Computed values

According to SevenNet-l3i5 (machine-learned potential), EuPtGe3 (space group I4mm) has a volume of 20.7 Å³/atom. When it is measured, the volume is 20.05 Å³/atom (293 K, diffraction).
At the HSE level, BaSr2CaSb2O (space group I4mm) shows a volume of 31.3 Å³/atom.
According to MACE-MPA-0 (machine-learned potential), MnAg7AuCu2 (space group Cm) has a volume of 16.8 Å³/atom.
According to rigid-ion Morse (force field), ordered Ge0.5Si0.5O2 (space group Pc) (remark: doubtful) has a volume of 18.2 Å³/atom.
According to PET-OMat-S (machine-learned potential), La6Ru6Zn2Cd (space group Immm) has a volume of 22.4 Å³/atom.
At the r²SCAN level, Cu3AlTe4 (space group I-42m) shows a volume of 26.2 Å³/atom.
At the vdW-DF-C09 level, SrLa2 (space group P-3m1) shows a volume of 38.6 Å³/atom.
At the GGA-PBEsol level, AuCu3Sn2Bi2 (space group P3m1) shows a volume of 20.6 Å³/atom.
According to MACE-MPA-0+D3(BJ) (machine-learned potential), MgAl2Te4 (space group C2) has a volume of 32.1 Å³/atom.
According to r²SCAN, Zr4NiGa (space group P4/mcc) has a volume of 19.4 Å³/atom.
According to PET-OMat-S (machine-learned potential), CrCu8 (space group I4/mmm) has a volume of 12.1 Å³/atom.
At the GGA-PBEsol level, TiNb2B2 (space group P4/mbm) shows a volume of 12.0 Å³/atom.
At the PET-MAD-S 1.6 (machine-learned potential) level, Hf2Pt2GaBi (space group I-42d) shows a volume of 21.0 Å³/atom.
At the GGA-PBEsol level, Ba2ZnBi2 (space group Cmc21) shows a volume of 36.9 Å³/atom. When Ba2ZnBi2 (Ibam) is measured, the volume is 36.96 Å³/atom (200 K, diffraction).
According to HSE, InGaTe3 (space group P21/c) has a volume of 35.0 Å³/atom.
At the GGA-PBEsol level, CaSnTeO6 (space group P312) shows a volume of 13.5 Å³/atom.
At the GGA-PBEsol level, ordered ZnSiP0.5Sb0.5As (space group C2) shows a volume of 22.0 Å³/atom.
At the r²SCAN+D3(BJ) level, HfSn3S4Se2Te2 (space group Cm) shows a volume of 26.4 Å³/atom.
According to HSE06+D3, RhPCl2 (space group P3m1) has a volume of 20.0 Å³/atom.
At the MACE-MPA-0 (machine-learned potential) level, SrPt2GaAl (space group I-4m2) shows a volume of 20.4 Å³/atom.
According to HSE, Ti5Mo (space group Cmmm) has a volume of 16.9 Å³/atom.
At the HSEsol level, chalcopyrite CdSnP2 (space group I-42d) shows a volume of 24.8 Å³/atom.
At the MACE-MPA-0 (machine-learned potential) level, BaMgS2O8 (space group R-3) shows a volume of 13.2 Å³/atom.
According to r²SCAN, Ga4AlN2As3 (space group Cm) has a volume of 17.9 Å³/atom.